First-principles data

## YLu5WO12 [P1]
r²SCAN results
density: 9.081 g/cm³
mean distance to the nearest neighbour: 2.069 Å
lattice constant a: 6.322 Å
lattice constant b: 6.344 Å
lattice constant c: 6.358 Å
mean distance from Y to its 7 nearest neighbours: 2.332 Å

## MnAl2Pd9 [P-3m1]
r²SCAN results
density: 10.09 g/cm³
mean distance to the nearest neighbour: 2.716 Å
lattice constant a: 5.492 Å
lattice constant c: 6.720 Å
mean distance from Mn to its 12 nearest neighbours: 2.756 Å
mean distance from Al to its 12 nearest neighbours: 2.740 Å

## CsKAuP [P21/m]
r²SCAN results
density: 5.225 g/cm³
mean distance to the nearest neighbour: 2.941 Å
lattice constant a: 6.231 Å
lattice constant b: 6.411 Å
lattice constant c: 6.738 Å
β of the conventional cell: 109.2 °

## Nb2IrCu [P4/mmm]
r²SCAN results
density: 11.86 g/cm³
mean distance to the nearest neighbour: 2.779 Å
lattice constant a: 2.827 Å
lattice constant c: 7.733 Å
mean distance from the Cu site to its 12 nearest neighbours: 2.799 Å

## BaMgPd2Ag2 [P-3m1]
r²SCAN results
density: 7.124 g/cm³
mean distance to the nearest neighbour: 2.857 Å
lattice constant a: 4.596 Å
lattice constant c: 7.521 Å
mean distance from the Ag site to its 7 nearest neighbours: 2.811 Å

## alpha-zirconium monosilicide
r²SCAN results
density: 5.609 g/cm³
mean distance to the nearest neighbour: 2.601 Å
lattice constant a: 7.007 Å
lattice constant b: 3.794 Å
lattice constant c: 5.314 Å
shortest distance from Zr to another atom: 2.739 Å
observed: density 5.65 g/cm³ (FeB type, x-ray), a = 6.993, b = 3.784, c = 5.3 Å (powder, Debye-Scherrer XRD, on the paper's own axes)

## Hg5Se3Te2 [C2/m]
r²SCAN results
density: 9.647 g/cm³
mean distance to the nearest neighbour: 2.821 Å
lattice constant a: 13.89 Å
lattice constant b: 4.117 Å
lattice constant c: 10.27 Å
β of the conventional cell: 118.8 °

## Ba2SrZr3O9 [P63/mmc]
HSE06 results
density: 5.701 g/cm³
mean distance to the nearest neighbour: 2.216 Å
lattice constant a: 5.969 Å
lattice constant c: 14.72 Å
mean distance from Ba to its 9 nearest neighbours: 2.927 Å
mean distance from Sr to its 9 nearest neighbours: 2.965 Å

## cubic antiperovskite Sr3SiO [Pm-3m]
r²SCAN results
density: 3.992 g/cm³
mean distance to the nearest neighbour: 2.726 Å
lattice constant a: 5.035 Å
mean distance from the Si site to its 12 nearest neighbours: 3.561 Å

## K2Ba2GaBO6 [Cm]
HSE06 results
density: 4.261 g/cm³
mean distance to the nearest neighbour: 1.910 Å
lattice constant a: 10.14 Å
lattice constant b: 6.141 Å
lattice constant c: 6.843 Å
β of the conventional cell: 104.4 °

## Ba2SbNbO6 [C2/m]
r²SCAN results
density: 6.337 g/cm³
mean distance to the nearest neighbour: 2.172 Å
lattice constant a: 10.38 Å
lattice constant b: 5.989 Å
lattice constant c: 6.048 Å
β of the conventional cell: 125.4 °

## geversite (platinum diantimonide), under biaxial strain of -1.5% in the (001) plane
r²SCAN results
density: 10.84 g/cm³
mean distance to the nearest neighbour: 2.668 Å
shortest distance from Sb to its first shell of neighbours: 2.668 Å
longest distance from Sb to its first shell of neighbours: 2.790 Å
strain normal to the (001) plane: 0.701 %
observed: unstrained PtSb2 (Pa-3): density 10.964 g/cm³ (300 K)